Computed values

HSE06 predicts that tetragonal Pd$_{2}$PtSe$_{3}$ (No. 135) has a calculated band gap of 1.0 eV.
evGW0 gives monoclinic ordered LaHf$_{0.5}$Zr$_{0.5}$TaO$_{6}$ (No. 7) a calculated band gap of 6.6 eV.
HSE06 gives hexagonal HgWSe$_{2}$ (No. 187) a calculated band gap of 0.8 eV.
r2SCAN+D3 predicts that hexagonal Cs$_{3}$Pt (No. 193) has a calculated band gap of 0.0 eV.
DD-r2SCANH with spin-orbit coupling gives rhombohedral Sr$_{2}$Mg$_{2}$ON$_{2}$ (No. 166) a calculated band gap of 3.9 eV.
HSE06 predicts that monoclinic NaSrGaO$_{3}$ (No. 9) has a calculated band gap of 4.5 eV.
r2SCAN predicts that FeCo5 (Cmmm) has a calculated band gap of 0.0 eV.
r2SCAN+rVV10 gives orthorhombic OsInGa (No. 43) a calculated band gap of 0.5 eV.
DD-RSH-CAM with spin-orbit coupling predicts that Sc2WO6 (P321) has a calculated band gap of 5.5 eV.
HSE06+D3 predicts that rhombohedral Cd$_{4}$(OH)BrCl$_{4}$F$_{2}$ (No. 166) has a calculated band gap of 2.1 eV.
As measured, PbHfO3 (perovskite, Pbam) has a band gap of 3.4 eV (optical measurement). HSE06 gives rhombohedral PbHfO$_{3}$ (No. 161) a calculated band gap of 4.1 eV.
HSE06 gives La3SnO6 (R-3) a calculated band gap of 3.3 eV.
HSE06 gives cubic K$_{6}$MgSi$_{8}$ (No. 205) a calculated band gap of 2.6 eV.
r2SCAN predicts that orthorhombic TbNiSn (No. 62) (remark: 4f levels left out) has a calculated band gap of 0.0 eV.
r2SCAN predicts that orthorhombic K$_{6}$TaNb$_{5}$O$_{18}$ (No. 25) has a calculated band gap of 2.1 eV.
r2SCAN predicts that tetragonal TbCrSi (No. 129) (remark: 4f levels left out) has a calculated band gap of 0.0 eV.
When AgRhO2 (R-3m) is measured, the optical gap is 1.7 eV (the onset of absorption, at an unstated temperature, by diffuse reflectance, on a powder in KBr). HSE06 predicts that 3R-AgRhO$_{2}$ has a calculated band gap of 2.1 eV.
HSE06 predicts that monoclinic Cs$_{2}$Ti$_{6}$O$_{13}$ (No. 12) (no spin) has a calculated band gap of 4.2 eV.
r2SCAN+rVV10 predicts that orthorhombic NaBiTiO$_{4}$ (No. 29) has a calculated band gap of 3.0 eV.
r2SCAN predicts that triclinic Rb$_{4}$Co$_{2}$W$_{2}$N$_{7}$ (No. 2) has a calculated band gap of 0.5 eV.
HSE06 predicts that trigonal TlZn$_{2}$IrSe$_{4}$ (No. 164) has a calculated band gap of 1.3 eV.
G0W0 with spin-orbit coupling predicts that hexagonal WTeSe (No. 187) has a calculated band gap of 0.6 eV.
HSE06 predicts that MnGaN2 (P-4m2) has a calculated band gap of 0.0 eV.
r2SCAN+rVV10 predicts that triclinic BiRuO$_{5}$ (No. 1) has a calculated band gap of 0.3 eV.